Within DFT (PBEsol), Hf<sub>2</sub>WTi<sub>2</sub>N<sub>5</sub> (No. 44) (remark: doubtful: it includes the strain energy of another functional's geometry) is found to have a formation energy of -1.56 eV/atom. Within GW (G0W0 from PBE), Ba2LaTaO6 (R-3) (at 16 GPa) is found to have a theoretical smallest direct gap of 5.314 eV. Fe<sub>5</sub>CoPtNi (No. 123) (-1.6% uniaxial strain along [010]) was studied in DFT (PBE), where its net magnetic moment equals 1.92 μB/atom. MgZn2O3 (P3m1) was studied in DFT (PBEsol), where its lattice constant a equals 3.256 Å, its lattice constant c equals 15.50 Å, its density equals 4.739 g/cm³, its mean distance to the nearest neighbour equals 1.973 Å and its shortest distance from Zn to another atom equals 1.975 Å. Ta<sub>4</sub>AlTe<sub>4</sub>Se<sub>4</sub> (No. 216) was studied in DFT (PBEsol), where its formation energy equals -0.60 eV/atom. Au<sub>6</sub>SnGe (No. 25) was studied in PET-OMAD-S (machine-learned potential) (remark: without LO-TO splitting), where its highest zone-center phonon frequency equals 141 cm-1. Within DFT (PBEsol), Fe<sub>4</sub>Co<sub>3</sub>Ni (No. 65) (-0.5% biaxial strain in the (001) plane) (remark: doubtful) is found to have a lattice constant a of 5.770 Å, a lattice constant b of 7.779 Å, a lattice constant c of 3.925 Å and a longest distance from Fe to its first shell of neighbours of 2.950 Å. Al<sub>6</sub>P<sub>4</sub>SbAs (No. 8) was studied in r2SCAN meta-GGA, where its lowest optical phonon at the zone centre (negative if imaginary) equals 85.89 cm⁻¹. MgSnO<sub>2</sub> (No. 99) was studied in DFT-LDA (remark: doubtful), where its hole mass (harmonic mean over directions) equals 1.600 m_e. Within DFT-LDA, SnGeSb4Te8 (R-3m) is found to have a theoretical smallest direct gap of 0.179 eV. Within PET-MAD-S 1.6 (machine-learned potential), SrRu<sub>2</sub>As<sub>2</sub> (No. 139) is found to have a volume of 20.0 Å³/atom. Within r²SCAN+D4, SrAg2Si2 (I4/mmm) (remark: doubtful: it includes the strain energy of another functional's geometry) is found to have a formation energy of -0.31 eV/atom. Within DFT (PBEsol), Zr<sub>5</sub>Sn<sub>3</sub>Se (No. 193) (-1.6% biaxial strain in the (0001) plane) is found to have a strain normal to the (0001) plane of 1.075 %. SrAl2TiO6 (P4/mmm) was studied in rigid-ion Morse (force field), where its elastic constant C11 equals 207.1 GPa, its elastic constant C12 equals 224.1 GPa, its elastic constant C13 equals 131.5 GPa, its elastic constant C33 equals 314.6 GPa and its elastic constant C44 equals 36.34 GPa. Within PET-OMat-S (machine-learned potential), MnNiAsBr (P3m1) is found to have an elastic constant C11 of 55.10 GPa, an elastic constant C12 of 36.45 GPa, an elastic constant C13 of -0.25 GPa, an elastic constant C33 of 36.49 GPa and an elastic constant C44 of -16.17 GPa. Within DFT-LDA, IrAl<sub>2</sub> (No. 139) is found to have a formation energy of -0.69 eV/atom. InGaO<sub>3</sub> (No. 161) was studied in DFT (PBE), where its theoretical band gap equals 1.45 eV. In experiments on InGaO3 (β-Ga2O3 type, C2/m), the band gap is 3.3 eV (approximate). Within r²SCAN+rVV10, ScB6N7 (Fmm2) is found to have a mean electron effective mass of 0.68 m_e. spinel Si<sub>3</sub>N<sub>4</sub> was studied in r²SCAN+D3(BJ), where its theoretical band gap equals 4.01 eV. Experiment gives it a band gap of 4.8 eV (cubic spinel, powder, soft X-ray absorption and emission spectroscopy). Within DFT (PBE), Ge<sub>3</sub>C (No. 156) (+0.8% biaxial strain in the (0001) plane) is found to have a lattice constant a of 3.669 Å, a lattice constant c of 6.154 Å, a density of 5.321 g/cm³, a mean distance to the nearest neighbour of 2.153 Å, a shortest distance from Ge to its first shell of neighbours of 2.022 Å and a longest distance from Ge to its first shell of neighbours of 2.487 Å. Within mBJ, Zn<sub>7</sub>S<sub>6</sub>Se (No. 44) is found to have a mean electron effective mass of 0.25 m_e. Within r²SCAN+D3(BJ)-ATM, ScAlN<sub>2</sub> (No. 166) is found to have a theoretical smallest direct gap of 3.028 eV. Sn<sub>3</sub>SiGe<sub>4</sub> (No. 215) (+0.8% biaxial strain in the (001) plane) was studied in DFT (PBE), where its density equals 5.009 g/cm³, its mean distance to the nearest neighbour equals 2.564 Å, its shortest distance from Si to its first shell of neighbours equals 2.496 Å, its longest distance from Si to its first shell of neighbours equals 2.496 Å and its strain normal to the (001) plane equals -0.670 %. CuAu-I GaAlAs<sub>2</sub> was studied in DFT (PBE), where its formation energy equals -0.42 eV/atom.